| formula | symmetry | case | functional | remark | ΔH$_f$ [eV atom⁻¹] | experiment |
|---|---|---|---|---|---|---|
| monoclinic ZnMgHg$_2$Cd$_6$Te$_{10}$ | Pm | - | DFT-PBEsol | doubtful: it includes the strain energy of another functional's geometry | -0.4 | - |
| trigonal Zn$_3$HgS$_4$ | P3m1 | - | DFT-PBEsol | - | -0.6 | - |
| orthorhombic NiGe | Pnma | - | RPBE | - | -0.2 | - |
| trigonal Ga$_2$NP | P3m1 | - | DFT-r2SCAN | - | -0.3 | - |
| GaAlAsP | Pmc21 | - | WC | - | -0.4 | - |
| AgPd3Zn4 | R-3m | - | DFT-PBEsol | - | -0.3 | - |
| tetragonal Ag$_3$Pd | I4/mmm | - | DFT-PBE | - | -0.1 | - |
| monoclinic SnZr$_2$GeSi$_2$N$_8$ | Pm | - | MACE-MPA-0 (machine-learned potential) | - | -0.7 | - |
| rhombohedral ZnSiCS | R3m | 2D slab, 1-layer | PBE+D3(BJ) | - | 0.3 | - |
| CdMgICl$_3$ | - | 2D slab | DFT-PBEsol | - | -1.4 | - |
| monoclinic La$_2$BrCl$_5$ | Pm | - | DFT-PBE | doubtful: it includes the strain energy of another functional's geometry | -2.4 | - |
| Ga2TeS | R3m | - | r²SCAN+D3(BJ) | - | -0.5 | - |
| orthorhombic AlBN$_2$ | Pmc2$_1$ | - | DFT-PBEsol | - | -1.2 | - |
| trigonal ZrHf$_2$S$_3$Se$_3$ | P3m1 | - | DFT (LDA) | doubtful: it includes the strain energy of another functional's geometry | -1.5 | - |
| NiAs-type PtSb | P6$_3$/mmc | - | SevenNet-0 (machine-learned potential) | - | -0.5 | formation enthalpy -105 kJ/mol (298.15 K, direct synthesis calorimetry) |
| CsLiCl2 | P4/nmm | - | DFT-PBEsol | - | -2.0 | - |